Calculated properties

When O2Sn (P42/mnm) is measured, the band gap is 3.6 eV (n-type). When cassiterite (O₂Sn) (-2% biaxial strain parallel to (110)) is calculated with RS-DDH, the computed E_g^dir is 3.764 eV.
When Heusler InPd₂Zr is calculated with PET-OMat-S (machine-learned potential) (remark: without LO-TO splitting), the highest-frequency Γ mode without LO–TO splitting is 156 1/cm.
When unstrained TeO2 (P41212) is measured, the band gap is 3.58 eV (powder, 295 K, diffuse reflectance). We ran HSE06 on alpha-TeO2 (P41212) (+2.4% uniaxial strain along [100]) and found that its computed E_gap is 4.16 eV.
We ran HSE06 on AlCuNi₂ (Fmmm, orthorhombic) and found that its computed E_gap is 0.00 eV.
We ran r2SCAN on B₄Ta (P6₃/mmc, hexagonal) and found that its room-temperature resistivity is 14.4 micro-ohm cm.
We ran HSE06 on AgPtZn₂ (P4/mmm, tetragonal) and found that its volume is 15.2 Å3/atom.
When Br₂CdClRb (P2₁/m, monoclinic) is calculated with PBEsol, the volume is 31.6 Å3/atom.
We ran r2SCAN on Cd₂MgS₃ (P3̄m1, trigonal) and found that its volume is 19.4 Å3/atom.
When AsCa₂NSr (P4/mmm, tetragonal) is calculated with mBEEF, the volume is 23.5 Å3/atom.
We ran r2SCAN on PbS₃Sn₂ (P3̄m1, trigonal) and found that its C44 is 48.67 GPa, its Poisson's ratio ν_H in the Hill approximation is 0.259, its longitudinal sound speed in the polycrystalline material is 4.138 km s⁻¹, its transverse acoustic velocity v_T in polycrystalline form is 2.360 km s⁻¹ and its θ_D from elastic constants is 266.2 K.
When CaMg2Ag2 (I4/mmm) is calculated with AM05, the ΔE_f is -0.18 eV per atom.
We ran TPSS on CdCl₂H₂O₂Sr (P3m1, trigonal) and found that its ΔE_f is -1.57 eV per atom.
We ran PBEsol on ScAgSn (P-6m2) (on the lattice of ScAgGa) and found that its avg. NN distance r_NN is 2.712 angstrom and its ⟨d_NN⟩ (Sn site, 3-fold coordination) is 2.565 angstrom.
We ran r2SCAN on GaAlSb2 (P21/m) and found that its frequency of the lowest Γ-point optical mode (negative values denote imaginary frequencies) is 38.34 1/cm, its average κ_L at 300 K is 21.32 W/mK and its directionally averaged lattice thermal conductivity at 300 K without isotope scattering is 21.80 W/mK.
We ran PBEsol on Al₂InN₄Sc (P4̄m2, tetragonal) (7.5 GPa) and found that its computed E_g^dir is 2.216 eV.
We ran PBEsol on Cu₅Rh (R32, rhombohedral) and found that its ΔE_f is 0.04 eV per atom.